Simulation summary

Task: estimate the PET-OMat-S (machine-learned potential) result for CuKN<sub>2</sub>Te in P-4m2.
Answer: average volume per atom 19.9 Å³ per atom

Task: estimate the HSE06 result for full-Heusler AlFe<sub>2</sub>Nb.
Answer: computed E<sub>gap</sub> 1.25 eV

Task: estimate the TPSS result for rock-salt YSb in Fm-3m.
Answer: average volume per atom 29.7 Å³ per atom
Experiment gives it a volume of 29.28 Å³/atom (diffraction).

Task: estimate the LDA result for Se<sub>2</sub>Zr in Pca2<sub>1</sub>.
Answer: computed E<sub>gap</sub> 0.53 eV
Experimentally, Se2Zr (P-3m1) has a band gap of 1.18 eV.

Task: estimate the LDA result for AlPS<sub>4</sub> in P-42c.
Answer: average volume per atom 22.2 Å³ per atom
Experimentally, AlPS4 (P222) has a volume of 23.99 Å³/atom (diffraction).

Task: estimate the PBEsol result for AsIn<sub>8</sub>N<sub>7</sub> in Fmm2.
Answer: computed E<sub>gap</sub> 0.00 eV

Q: What does WC give for AlH3 in R-3c?
A: The average volume per atom is 8.0 Å³ per atom.
As measured, AlH3 (Pnnm) has a volume of 9.52 Å³/atom (293 K, diffraction).

Q: What does PBE give for AsHfPV in Imm2?
A: The heat of formation is -0.75 eV atom⁻¹.